DFT results

| Formula | Space group | System | Theory | Calculated band-gap energy [eV] | experimental value |
|---|---|---|---|---|---|
| W3MoS4Se4 | Pmm2 | +2% biaxial strain in the (010) plane | optB88-vdW | 0.45 | - |
| TaInPCl | - | nanosheet, in-plane strain: +3%, biaxial | HSEsol | 0.00 | - |
| WMoS3Se | - | nanosheet, in-plane uniaxial ε = +1.6%, ⊥ shortest lattice translation, other dimensions kept constant | PBE0@PBE | 2.72 | - |
| ζ-Fe2N-type ditungsten carbide | - | - | GGA-PBEsol | 0.00 | band gap = 0 eV (orthorhombic, metallic, no gap) |
| La2LuScO6 | P-6m2, no. 187 | using the Y2LuScO6 cell parameters | HSE06 | 4.88 | - |
| ordered Sn0.5Si0.5O2 | R-3m, no. 166 | using the GeSiO4 cell parameters | HSE06@PBE | 5.92 | - |
| geikielite (magnesium titanate) | R-3, no. 148 | using the MgGeO3 cell parameters | HSEsol | 5.35 | unstrained MgTiO3 (geikielite, R-3): band gap = 3.7 eV |
| Zn4S2SeTe | P3m1, no. 156 | - | HSE06 | 1.28 | - |
| InNbP2Cl2 | P2/m, no. 10 | - | PBE+D3(BJ) | 0.00 | - |
| ordered GaP0.5Sb0.5 | P-4m2, no. 115 | using the In2PSb cell parameters | HSE06 | 0.00 | - |
| NbW2PdSi5 | Cm, no. 8 | - | rev-vdW-DF2 | 0.00 | - |
| CuGaSSe | Ama2 | - | GGA-PBE | 0.00 | CuGaSSe (I-42d): optical gap = 1.92 eV (absorption) |
| Sn3GeSe8 | P-3m1 | - | vdW-DF-C09 | 0.00 | - |
| Y4Sc3InN8 | P2/m | - | HSEsol | 1.33 | - |
| hafnium silicon selenide | P4/nmm, no. 129 | - | GGA-PBE | 0.00 | - |
| trinickel disulfide | R32, no. 155 | - | r2SCAN+rVV10 | 0.00 | band gap = 0 eV (a metal, no gap) |
| halite (sodium chloride) | - | at p = 4 GPa | GGA-PBE | 5.48 | NaCl (Fm-3m) at ambient pressure: band gap = 8.5 eV |
| PbSb2Se2Te2 | - | nanosheet | LDA | 0.19 | - |
| RhCuCd4 | I422, no. 97 | using the RhAuCd4 cell parameters | GGA-PBE | 0.00 | - |
| Ba3SnO4 | - | nanosheet | HSE06@PBE | 1.19 | - |
| La2FeNiGa4 | Amm2, no. 38 | +3.6% isotropic strain within the (001) plane | GGA-PBE | 0.00 | - |
| IrCuAl2 | P63mc, no. 186 | - | GGA-PBE | 0.00 | - |
| aluminium oxychloride | - | nanosheet | HSE06 | 7.48 | - |
| BeBrCl | Ima2 | -1% uniaxial strain along [001] | PBE+D3(BJ) | 5.78 | - |